In experiments on unstrained YNbO4 (C2/c), the volume is 12.36 Å³/atom (diffraction). Within DFT-r2SCAN, tetragonal YNbO4 (I41/a, no. 88) (+1.5% uniaxial strain along [001]) is found to have an atomic volume of 12.5 Å3/atom.
Within PET-OMat-S (machine-learned potential), Sn7Ge3PbSi (P3m1, no. 156) is found to have an atomic volume of 32.5 Å3/atom.
Within r2SCAN-L, Re3Ga (Fm-3m, no. 225) (on the lattice of Mn3Ga) is found to have a computed bandgap of 0.00 eV.
Within DFT-HSE06, BaPdInAl2 (I4mm, no. 107) is found to have a mean density of states in a window of roughly ±0.2 eV centred on EF of 0.412 states/eV per atom.
KNaC2N2 (C2/c) was studied in DFT-PBEsol, where its elastic Debye temperature θD equals 248.1 K.
RbLiSnCl6 (P312, no. 149) (at 4 GPa) was studied in PET-OMat-S (machine-learned potential), where its atomic volume equals 25.7 Å3/atom.
Within PET-OMat-S (machine-learned potential), LiScC (F-43m, no. 216) (+2% uniaxial strain along [111]) is found to have an atomic volume of 12.6 Å3/atom.
BaLaCu2Zn2 (P-3m1, no. 164) was studied in PET-OMAD-S (machine-learned potential) (remark: doubtful: it relaxed to a cell whose proportions differ from the given one's by over 8%), where its formation energy from the elements equals -0.13 eV atom⁻¹.
BaCaCd2Ag2 (P-3m1, no. 164) was studied in PET-OMAD-S (machine-learned potential), where its shear modulus (VRH average) equals 14.19 GPa, its E_VRH equals 37.46 GPa, its stiffness matrix element C11 equals 73.30 GPa, its stiffness matrix element C12 equals 39.86 GPa, its stiffness matrix element C13 equals 21.03 GPa and its stiffness matrix element C33 equals 35.10 GPa.
Cu2ZnPbS4 (I-4) was studied in DFT-r2SCAN (remark: without LO-TO splitting), where its ω_max(Γ) equals 299 cm⁻¹.
Within PET-MAD-S 1.6 (machine-learned potential), Y3LuCo4 (Cm, no. 8) (at 2.5 GPa) is found to have an atomic volume of 19.1 Å3/atom.
Co5Ni (P4/mmm, no. 123) was studied in DFT-r2SCAN, where its net magnetization equals 1.66 μB/atom.
SrGeF (R-3m) was studied in DFT-r2SCAN (remark: doubtful), where its mean electronic dielectric constant ε∞ equals 8.567 and its n∞ (orientational average) equals 2.927.
As measured, unstrained Nb3In (Pm-3n) has a volume of 18.64 Å³/atom (diffraction). Within r2SCAN+SOC, Nb3In (Pm-3n, no. 223) (+1% biaxial strain in the (110) plane) is found to have an atomic volume of 18.7 Å3/atom.
CuZnHgBO4 (I-4) was studied in DFT-PBEsol, where its lowest zone-centre optic mode frequency (negative when imaginary) equals -52.68 cm⁻¹.
Within r2SCAN+D3(BJ)-ATM, rhombohedral Sb (-0.5% biaxial strain in the (11-20) plane) (remark: doubtful: the k-mesh, or the interpolation on it, may be too coarse) is found to have a mean density of states in a window of roughly ±0.2 eV centred on EF of 0.054 states/eV per atom.